Calculated properties

Calculations on a (100)-cut slab of cobalt phosphide (CoP) (approximately 8 Å thick, with B on the outermost P sites) with PBEsol yield a work function of 5.20 eV. Calculations on B1 InN(110) surface (thickness t = 21.4 Å) with PBE+D4 yield a work function of 4.45 eV. With AM05, we obtain for a (110)-oriented surface of strontium calcium nitride (SrCaN) (space group P2/m, monoclinic) (thickness t = 12.6 Å) a work function of 0.74 eV. Calculations on a (010)-oriented surface of VPtNi intermetallic (space group Imm2, orthorhombic) (thickness t = 7.3 Å) with PBE yield a work function of 4.55 eV. Calculations on a (110)-oriented surface of hafnium titanium nitride (HfTiN2) (space group P4/mmm, tetragonal) (thickness t = 8.7 Å) with r²SCAN yield a work function of 2.08 eV. Calculations on Ti2HfCN2(010) surface (space group Imm2, orthorhombic) (thickness t = 6.5 Å) with LDA yield a work function of 3.41 eV. With PBEsol, we obtain for CuPt-ordered Ga2AsSb(11-20) surface (space group R3m, rhombohedral) (thickness t = 6.3 Å) a work function of 4.80 eV. With PBE+rVV10L, we obtain for a (10-10)-oriented surface of AlCu intermetallic (space group R-3m, rhombohedral) (thickness t = 5.6 Å) a work function of 4.44 eV. With PBEsol, we obtain for a sheet of TaS2 a work function of 5.97 eV. Calculations on a sheet of PbSnNF (space group Pmm2) (2 layers) with rev-vdW-DF2 (remark: doubtful) yield a work function of 5.14 eV. Calculations on PtNiGeSi(010) surface (space group P21/m, monoclinic) (thickness t = 7.0 Å) with PBEsol yield a work function of 4.79 eV. With r²SCAN, we obtain for a (100)-oriented surface of PdAuSn8 intermetallic (space group C222, orthorhombic) (thickness t = 9.9 Å) a work function of 4.38 eV. With PBEsol, we obtain for a (001)-oriented surface of PtSn4 intermetallic (space group Ccce, orthorhombic) (thickness t = 9.6 Å) a work function of 4.38 eV. In experiments on PtSn4 (orthorhombic PtSn4, Ccce), the work function is 4.7 eV (film, (010) face, photoemission secondary electron cut-off). Calculations on delta-WN(11-20) surface (thickness t = 5.7 Å) with WC yield a work function of 4.56 eV. In experiments on WN (phase not stated), the work function is 5 eV. With PBE, we obtain for a (10-10) film of PtTe2 (about 14 Å thick, with Se for the outermost Te) a work function of 5.31 eV. Calculations on NaCl-type SnP(001) surface (thickness t = 16.8 Å) with PBE yield a work function of 4.34 eV. Calculations on a (11-20)-oriented surface of niobium molybdenum nitride (NbMoN2) (space group P-6m2, hexagonal) (thickness t = 5.8 Å) with PBE yield a work function of 4.20 eV. With PBEsol, we obtain for Nb2CN(10-10) surface (space group R-3m, rhombohedral) (thickness t = 3.6 Å) a work function of 3.53 eV. Calculations on a neutral missing Cr atom (V_Cr) in a sheet of GeCrTe3 (supercell of 30 atoms) with PBEsol yield a work function of 5.06 eV. Calculations on a (001)-oriented surface of CoCu2 intermetallic (space group I4/mmm, tetragonal) (thickness t = 22.0 Å) with PBE yield a work function of 4.58 eV. With PBE, we obtain for Ni2GeSi(010) surface (space group Pmn21, orthorhombic) (thickness t = 10.7 Å) a work function of 4.64 eV. With PBEsol, we obtain for a (010)-cut slab of tungsten ruthenium oxide (WRuO4) (approximately 14 Å in thickness, {110}-oriented in the parent tetragonal frame, sulfur in place of the outermost oxygen) (remark: doubtful) a work function of 5.02 eV. Calculations on a (010)-oriented surface of titanium tantalum niobium oxide (TiTa2NbO8) (space group Imm2, orthorhombic) (thickness t = 10.3 Å) with HSE03 (remark: doubtful: this k-mesh is coarse for a metal) yield a work function of 3.55 eV. With PBEsol, we obtain for WC-type NbN(11-20) surface (thickness t = 5.9 Å) a work function of 4.09 eV. Experimentally, NbN (phase not stated) has a work function of 3.92 eV. With LDA, we obtain for the (11-20) surface of Y2C electride (space group R-3m) (8.9 Å film) a work function of 2.94 eV. When Y2C (R-3m) is measured, the work function is 2.9 eV (polycrystal, photoelectron spectroscopy). Calculations on a neutral Se vacancy (next to 3 W) in a sheet of NbW2S3Se3 (27-atom cell) with RPBE (remark: doubtful) yield a work function of 5.36 eV. With PBE, we obtain for a (10-10)-oriented surface of niobium carbide (Nb2C) (space group P-3m1, trigonal) (thickness t = 10.9 Å) a work function of 3.29 eV. With PBE, we obtain for Cu(001) surface (space group Fm-3m, cubic) (thickness t = 8.9 Å) a work function of 4.32 eV. Experimentally, it has a work function of 4.59 eV (fcc, single crystal, (001) face). Calculations on a 2D sheet of PbSiAs2 (space group R3m, rhombohedral) (2 monolayers) with LDA (remark: doubtful) yield a work function of 3.83 eV. Calculations on Nb substituting for W in a sheet of WTe2 (1 in 12) with PBE yield a work function of 4.80 eV. With PBEsol, we obtain for a (001)-oriented surface of AuCu2Sn intermetallic (space group Cmcm, orthorhombic) (thickness t = 8.8 Å) a work function of 4.63 eV. Calculations on a (100)-oriented surface of titanium silicide (TiSi) (space group Cmmm, orthorhombic) (thickness t = 10.9 Å) with AM05 yield a work function of 3.81 eV.